DFT results

At the r²SCAN+U+rVV10 level, Mn₂O₆SmTb (Pmc2₁, orthorhombic) shows a formation energy from the elements of -3.05 eV atom⁻¹.
At the r²SCAN+U level, KNiPO₄·H₂O (Pmn2₁, orthorhombic) shows a formation energy from the elements of -1.91 eV atom⁻¹.
At the PBE level, UWC2 (Pnma) shows a formation energy from the elements of -0.32 eV atom⁻¹.
According to r2SCAN, Mg₃O₁₂Sc₂Si₃ (Ia3̄d, cubic) has a formation energy from the elements of -3.19 eV atom⁻¹.
According to r2SCAN, Li12Ca4La (P-6m2) has a formation energy from the elements of 0.04 eV atom⁻¹.
At the HSEsol level, rubidium lutetium double phosphate (P3̄m1, trigonal) shows a formation energy from the elements of -2.74 eV atom⁻¹.
At the r2SCAN level, Ge₃ScZr (Pmmn, orthorhombic) shows a formation energy from the elements of -0.69 eV atom⁻¹.
According to r²SCAN+D4, F₂Hg₃ (I4/mmm, tetragonal) has a formation energy from the elements of -1.03 eV atom⁻¹.
According to r²SCAN+D4, As5N2S8Cl5 (P1) has a formation energy from the elements of -0.17 eV atom⁻¹.
At the r2SCAN level, CaF₉NaY₂ (P6₃, hexagonal) shows a formation energy from the elements of -4.22 eV atom⁻¹.
At the r²SCAN+U level, CoFe₃Li₂O₆ (C2/m, monoclinic) shows a formation energy from the elements of -1.73 eV atom⁻¹.
According to r2SCAN, α-ThSi2-type calcium disilicide has a formation energy from the elements of -0.41 eV atom⁻¹. In experiments on CaSi2 (6-layer polytype, R-3m), the formation enthalpy is -113.4 kJ/mol (powder, 298 K, Knudsen effusion mass spectrometry and microbalance).
According to PBE, IrLaMgSi₂ (P4/nmm, tetragonal) has a formation energy from the elements of -0.78 eV atom⁻¹.
According to r²SCAN+D3, cadmium hydroxide (Cmc2₁, orthorhombic) has a formation energy from the elements of -1.14 eV atom⁻¹. As measured, Cd(OH)2 (hexagonal, P-3m1) has a formation enthalpy of -560.7 kJ/mol, or -1.162 eV/atom (298 K).
At the PBE level, AlGaNi₂Sn (P3m1, trigonal) shows a formation energy from the elements of -0.36 eV atom⁻¹.
According to r²SCAN+U, Br₆K₂W (I4/m, tetragonal) has a formation energy from the elements of -1.25 eV atom⁻¹. When Br6K2W (phase not stated) is measured, the formation enthalpy is -1085 kJ/mol (single crystal, 298 K).